Simulation summary

[DFT (r2SCAN)] SrZrSe3 (space group Pnma): volume = 26.9 Å³ per atom
[DFT (r2SCAN)] monoclinic Be₃GePN₅(103̄) slab (space group C2, monoclinic): surface energy = 2.31 J/m²
[DFT (r2SCAN)] full-Heusler Fe₂NbAl: volume = 12.7 Å³ per atom
[DFT (r2SCAN)] trigonal CaYGa₂As₃(112̄0) slab (space group P3m1, trigonal) (remark: on (11−20), N next to Ca and Y, H to As): energy of NH3's fragments side by side in r2SCAN = -1.26 eV
[DFT (r2SCAN)] hexagonal ZrTe(213̄1) slab (space group P6̄m2, hexagonal), slab: large: adsorption energy of F by r2SCAN = -2.44 eV
[the study of a defect (r2SCAN+rVV10, against HSE06's band edges)] monoclinic Sn₃O₂F₂ (space group C2/c, monoclinic), interstitial hydrogen atom (Hᵢ): defect's formation energy in mid-gap, under the growth that favours it = 1.84 eV
[DFT (r2SCAN)] cubic Th₃P₄ (space group I4̄3d, cubic): volume = 23.3 Å³ per atom; vs observed: volume = 22.85 Å³/atom (diffraction)
[r2SCAN+U] alpha-Cu₂As₂O₇: bulk modulus = 77 GPa
[DFT (r2SCAN)] monoclinic Ta₃₆InSi₁₇C₁₈(001) slab (space group Cm, monoclinic): surface energy = 2.00 J/m²
[r2SCANh] rhombohedral TlLa₇GaAl₇O₂₄ (space group R3, rhombohedral): volume = 10.9 Å³ per atom
[DFT (r2SCAN)] TmIr (space group Pm-3m) (remark: 4f moments left out; the magnetic order is undecided): largest atomic moment = 0.17 μB, magnetisation = 0.00 T, size of the spin polarisation at Fermi level = 0.00 %, lead of parallel spins over the best other order = -3 meV per magnetic atom
[DFT (r2SCAN)] tetragonal CaTh₂Ge₂(310) slab (space group P4/mbm, tetragonal): surface energy = 1.08 J/m²
[revTPSS] ThSi (space group I41/amd): density = 9.06 g/cm³, states at Fermi level = 0.64 per eV per atom; vs observed: ThSi (orthorhombic, Pnma): density = 8.92 g/cm³ (theoretical (X-ray) density)
[HSEsol] tetragonal SrAlBO₄ (space group I4̄, tetragonal): theoretical least direct gap = 6.38 eV, theoretical band gap with spin-orbit coupling = 6.37 eV, density = 3.64 g/cm³, energy above competing phases = 42 meV/atom
[DFT (r2SCAN)] L12 MgAl₃: bulk modulus = 75 GPa
[DFT (r2SCAN)] K3Cu2Au11 (space group Immm), (010) surface: surface energy = 0.34 J/m²
[DFT (r2SCAN)] cubic Pb₄Os₄O₁₃ (space group F4̄3m, cubic): largest atomic moment = 0.89 μB, magnetisation = 0.00 T, size of the spin polarisation at Fermi level = 0.00 %, lead of parallel spins over the best other order = -131.2 meV per magnetic atom
[DFT (r2SCAN)] triclinic Ca₁₅Ti₁₅Tc₂O₄₈ (space group P1, triclinic) (remark: the magnetic order is undecided): largest atomic moment = 3.29 μB, magnetisation = 0.03 T, lead of parallel spins over the best other order = -4 meV per magnetic atom
[DFT (r2SCAN)] orthorhombic Na₂CaPd₂ (space group Immm, orthorhombic): theoretical band gap = 0.00 eV
[DFT (r2SCAN)] tetragonal CaPd₉Hg₂(001) slab (space group I4/mmm, tetragonal): surface energy = 1.31 J/m²
[DFT (r2SCAN)] tetragonal CuAu₂Hg₂ (space group I4/mmm, tetragonal): density = 14.90 g/cm³, cohesive energy = 2.28 eV/atom, states at Fermi level = 0.282 per eV per atom
[DFT (r2SCAN)] monoclinic Cd₂Si₂SbAs₃ (space group C2, monoclinic): theoretical least direct gap = 0.76 eV, theoretical band gap with spin-orbit coupling = 0.70 eV
[DFT (r2SCAN)] orthorhombic Ba₃Al₂P₄ (space group Pnma, orthorhombic): density = 3.97 g/cm³, energy above competing phases = -13 meV/atom, cohesive energy = 4.17 eV/atom; vs observed: Ba3Al2P4 (orthorhombic): density = 4.042 g/cm³ (200 K, X-ray density)
[r2SCAN+rVV10] tetragonal Rb₄Ag₃Cl₁₀ (space group I4/mmm, tetragonal): volume = 27.1 Å³ per atom
[DFT (r2SCAN)] orthorhombic BaY₂O₄(001) slab (space group Pnma, orthorhombic): surface energy = 0.93 J/m²
[r2SCAN+U] orthorhombic Ti₂₁W₂O₄₈ (space group P222, orthorhombic): bulk modulus = 171 GPa
[DFT (r2SCAN)] Li2Si4O9 (space group C2/c): elongation of the equilibrium shape = 1.11, flatness of the equilibrium shape = 3.15, share of the equilibrium shape on its main form of face = 63 %, mean surface energy of the equilibrium shape = 0.79 J/m², formation energy of a 5 nm particle = -2.798 eV per atom
[hybrid DFT (HSE06)] tetragonal TiAs₂O₅ (space group P4̄2₁m, tetragonal): theoretical least direct gap = 4.50 eV, theoretical band gap with spin-orbit coupling = 4.49 eV, density = 2.33 g/cm³, energy above competing phases = 45 meV/atom
[r2SCAN+U] α-Eu₂Mo₃O₁₂ (remark: the magnetic order is undecided): magnetic moment = 0.71 μB per atom
[r2SCAN+rVV10] KLa7Pt2Rh2Te6 (space group P-3m1): bulk modulus = 59 GPa
[r2SCAN+rVV10] cubic Re₃Si₄Te₃(111) slab (space group Im3̄m, cubic): surface energy = 1.17 J/m²
[r2SCAN+rVV10] ThNi3 (space group Pmma): formation energy = -0.36 eV per atom